With DFT-PBEsol, we obtain for ordered ZnS0.75Se0.25 (11-20) (P3m1) (film 9.6 angstroms in thickness) an ionization energy of 5.93 eV.
With TPSS, we obtain for RbO (100) (Immm) (film 4.2 angstroms in thickness) an ionization energy of 1.84 eV.
With DFT-HSE06, we obtain for the (11-20) surface of LiScTe2 (R3m) (4.6 Å film) an ionization energy of 6.13 eV.
Experiment gives MoO3 (Pnma) an ionisation energy of 9.5 eV. Calculations on a nanosheet of MoO3-II (P21/m) (1 ML) with vdW-DF2 yield an ionization energy of 8.64 eV.
Measurements on Sb2Se3 (orthorhombic, Pbnm setting, Pnma) find an ionisation energy of 5.13 eV ((100) face, XPS valence band edge and secondary electron cut-off). With PBE+D3, we obtain for a nanosheet of Sb2Se3 (Pnma) (2-layer-thick film) an ionization energy of 5.06 eV.
With HSE06@PBE, we obtain for Sr2OS (11-20) (R-3m) (film 5.9 angstroms in thickness) an ionization energy of 4.66 eV.
Calculations on beta-Si3N4 (0001) (film 7.3 angstroms in thickness) with PBE+D3(BJ) yield an ionization energy of 5.76 eV.
With HSE06@PBE, we obtain for ordered Ag2Se0.5Te0.5 (010) (Pc) (film 4.3 angstroms in thickness) an ionization energy of 5.67 eV.
Calculations on the (100) surface of GeSiO4 (Cmmm) (12.1 Å film) with SCAN yield an ionization energy of 8.46 eV.
Calculations on beta-TaNO (010) (film 7.5 angstroms in thickness) with BLYP yield an ionization energy of 2.85 eV.
Calculations on a nanosheet of ordered Hf0.5Ti0.5NCl (P21/m) (1 ML) with vdW-DF-cx yield an ionization energy of 6.41 eV.
With DFT-r2SCAN, we obtain for Si3GeSn2 (11-20) (P3m1) (4.1 Å thick hydrogen-passivated film) an ionization energy of 5.18 eV.
Calculations on the (100) surface of Ga2BAs3 (Imm2) (3.8 Å film) with DFT-PBE yield an ionization energy of 5.19 eV.
Calculations on a (110) thin film of InSb (thickness: approx. 9 Å) with HSE06@PBE yield an ionization energy of 4.82 eV.
Calculations on LiC (010) (Immm) (film 7.2 angstroms in thickness) with HSE06@PBE yield an ionization energy of 7.12 eV.
With DFT-r2SCAN, we obtain for 4H-Ge (0001) (20.0 Å thick hydrogen-passivated film) an ionization energy of 4.36 eV.